Ba2FeLi (R3m) | LDA | net spin moment: 0.00 μ_B/atom
ZnGeP2 (P-4m2) | LDA | average volume per atom: 19.4 Å³/atom; vs experimental value: ZnGeP2 (I-42d): volume = 20.05 Å³/atom (diffraction)
ordered W0.8Mo0.2 (Fmmm), uniaxially strained by +2.4% along [010], zero transverse strain | PBEsol (remark: without LO-TO splitting) | maximum zone-center phonon frequency (no LO-TO splitting): 230 1/cm
In3BP3As (R3m) | r²SCAN | ρ_calc: 4.732 g/cm3 | average nearest-neighbor distance: 2.359 Å | unit-cell parameter a: 4.001 Å | c lattice constant: 39.73 Å | mean bond length between the B site and its 4 nearest neighbours: 2.274 Å